First-principles data

NbRu$_2$ intermetallic (I4/mmm, no. 139), at the lattice parameters of MoRu$_2$ by optB88-vdW => calculated band gap 0.0 eV
Al$_7$InN$_5$P$_3$ (Pm, no. 6) by HSEsol => calculated band gap 0.9 eV
CsIO3 (Pmn21) by LDA => calculated band gap 2.6 eV; vs experiment: CsIO3 (R3m): band gap 4.2 eV (powder)
KNa2H2F (Amm2) by AM05 => calculated band gap 3.5 eV
potassium copper oxide K$_5$CuO$_4$ (C2/m, no. 12) by PBEsol+U => calculated band gap 1.0 eV
sodium lanthanum bismuth oxide NaLaBi$_2$O$_6$ (R3, no. 146) by HSE06 => calculated band gap 1.6 eV
SrSb2O4 (C2/m) by HSE06+D3(BJ) => calculated band gap 4.0 eV
cadmium lead telluride Cd$_3$PbTe$_4$ (Pmm2, no. 25) by DD-RSH-CAM => calculated band gap 1.7 eV
LaRu2SiAs (I4mm), at 2 GPa by r²SCAN => calculated band gap 0.0 eV
Be$_4$IrTl intermetallic (F$\bar{4}$3m, no. 216) by HSE06 => calculated band gap 0.0 eV
CaScPt$_2$Al intermetallic (I$\bar{4}$m2, no. 119) by rev-vdW-DF2 => calculated band gap 0.0 eV
P$_3$Si$_2$Sn (P1, no. 1) by HISS => calculated band gap 1.1 eV